hexagonal PdIn (space group #187) | DFT (PBE) | calculated band gap: 0.00 eV [experimental value: PdIn (B2, Pm-3m): band gap 0 eV (a metal, no gap)]
GaS, sheet, in the unit cell of GaSe | rSCAN | ionization potential (IP): 6.32 eV
β′-MgAg | r2SCAN meta-GGA | N(E) within ~0.4 eV of EF: 0.271 states/eV per atom
tetragonal YTaO4 (space group #115) | SevenNet-l3i5 (machine-learned potential) (remark: without LO-TO splitting) | highest Γ-point phonon frequency: 653 cm⁻¹ [experimental value: YTaO4 (C2/c): highest zone-centre phonon 825 cm⁻¹ (powder, Raman at room temperature)]
triclinic Nb2Mn4FeCo (space group #1) | DFT (PBE) | a-axis lattice constant: 5.121 Å | cell parameter along the b axis: 5.148 Å | c-axis lattice parameter: 8.456 Å
hexagonal TaGe (space group #194) | DFT (PBEsol) | volume: 21.6 Å^3/atom
ferberite (FeWO4), under +1.5% shear between [100] and [010] | DFT (PBEsol) | mean distance to the closest neighbouring atom: 1.893 Å | distance from iron to the closest atom in its first coordination shell: 2.029 Å | longest Fe bond length in the first coordination shell: 2.077 Å
delafossite AgTaN2 (space group #166), +2% biaxial strain parallel to (0001), zero out-of-plane strain | r2SCAN meta-GGA | mean distance to the closest neighbouring atom: 2.117 Å | distance from silver to the closest atom in its first coordination shell: 2.117 Å | longest Ag bond length in the first coordination shell: 2.117 Å
tetragonal Ba2TiZrO6 (space group #123), external pressure of 6 GPa | HSE03 | calculated minimum direct band gap: 3.184 eV
trigonal ZrSnSe4 (space group #164), (0001)-plane biaxial strain: -1% | PBE0 | calculated band gap: 1.54 eV
orthorhombic Zn7HgSe6Te2 (space group #38) | HSE06@PBE | calculated band gap: 1.62 eV
ZrVMo2 (space group P2/m) | PET-OMat-S (machine-learned potential) | lowest q = 0 optical phonon frequency ν_opt (minus sign if imaginary): 132.8 cm⁻¹